Task: estimate the r²SCAN+rVV10 with HSE06 band edges result for a F substitutional on O (F(O)) in inverse perovskite GeOSr3 in Pnma (in the growth that favours it most).
Answer: formation energy in the +1 charge state with the Fermi level at the valence band maximum 0.09 eV and formation energy in the 0 charge state with the Fermi level at the valence band maximum 0.81 eV

Task: estimate the r²SCAN+rVV10 result for the (001) surface of Ag2BeSnSe4 in I-42m (ending in half a plane of Ag over 2 Se).
Answer: surface energy γ 0.52 J m-2

Q: What does r²SCAN+rVV10 give for LiPtBr4 in P21/c?
A: The exfoliation energy per unit area is 15.1 meV/Å^2, the energy per atom required to isolate a layer from the bulk is 63 meV per atom and the monolayer ionization potential is 6.34 eV.

Task: estimate the DFT-r2SCAN result for the (100) surface of PdPtAgZn in P4mm (ending in PdPt over AgZn).
Answer: work function 4.52 eV

Q: What does DFT-r2SCAN give for a randomly mixed alloy of Ti3Al0.25Ge0.75C2 in P6_3/mmc?
A: The energy of mixing is -4.3 meV per atom, the alloy interaction parameter is -0.139 eV per shared site, the mass per unit volume is 5.13 g/cm3 and the relative volume of mixing ΔV_mix/V_Vegard is -0.2 %.

Task: estimate the DFT-r2SCAN result for the (101) surface of Cu4P3Se4 in P-1 (ending in CuSe over P).
Answer: outward shift δz of outer Se atoms with respect to mid-slab 0.22 Å and outward shift δz of outer Cu atoms with respect to mid-slab -1.12 Å

Q: What does r²SCAN with HSE06 band edges give for Cd on Mg's site in MgCdSi2As4 in I-4 (in the growth that favours it most)?
A: The formation energy in the +2 charge state with the Fermi level at the valence band maximum is 0.90 eV, the formation energy in the +1 charge state with the Fermi level at the valence band maximum is 0.34 eV and the formation energy in the 0 charge state with the Fermi level at the valence band maximum is 0.03 eV.

Task: estimate the DFT-r2SCAN result for the (110) surface of Zr4NbC4 in I4/m (ending in half a plane of Nb over ZrC).
Answer: work function 2.85 eV

Task: estimate the r²SCAN+rVV10 result for the (010) surface of In3AsP2 in Cc (ending in In2AsP over In2P2, from the bulk band edges).
Answer: IP 5.30 eV

Task: estimate the DFT-r2SCAN result for orthorhombic FeO4SnZn in Imma.
Answer: NN Zn–O separation 1.99 Å, NN Sn–O separation 2.05 Å and NN Fe–O separation 2.10 Å

Q: What does r²SCAN with HSE06 band edges give for Ag in an interstitial position (Ag(i)) in 3C-carborundum (in the growth that favours it most) (remark: further charges may be stable)?
A: The formation energy in the +1 charge state with the Fermi level at the valence band maximum is 8.44 eV and the formation energy in the 0 charge state with the Fermi level at the valence band maximum is 10.63 eV.

Task: estimate the DFT-r2SCAN result for monoclinic La5O12Pd2 (100) in C2/m (LaPd2O4-terminated, with 4 O beneath and, on the other side, terminated by 4 O, with 2 La beneath).
Answer: mean surface energy γ 1.23 J m-2 and mean direction-averaged surface stress (tensile positive) 0.6 N/m

Q: What does DFT-r2SCAN give for the (100) surface of Na3AlH6 in Fm-3m (ending in H over 2 Na, from the bulk band edges)?
A: The IP is 4.71 eV.

Task: estimate the r²SCAN with HSE06 band edges result for a N substitutional on O (N(O)) in trigonal GeMgO6Te in P-31c.
Answer: E_ZPL (hole capture, initial charge -1) 3.17 eV, Franck–Condon shift for hole capture at charge -1 1.16 eV, mean phonon energy ħω for hole capture at q = -1 67 meV, lower bound on the Huang–Rhys factor S for hole capture in charge state -1 17.2, classical activation energy for non-radiative capture of a hole by the defect with charge -1 0.88 eV and photoluminescence peak energy for radiative recombination of a valence-band hole with the defect in charge state -1 2.01 eV

Q: What does DFT-r2SCAN give for wolframite-type ScNbO4 in P2/c?
A: The calculated direct band gap is 4.05 eV.
As measured, it has a band gap of 4.8 eV (monoclinic wolframite-type, powder, UV-vis diffuse reflectance).

Task: estimate the r²SCAN+rVV10 result for the (101) surface of In4As3Te in I-42m (ending in half a plane of As over In).
Answer: outward shift δz of outer As atoms with respect to mid-slab -0.51 Å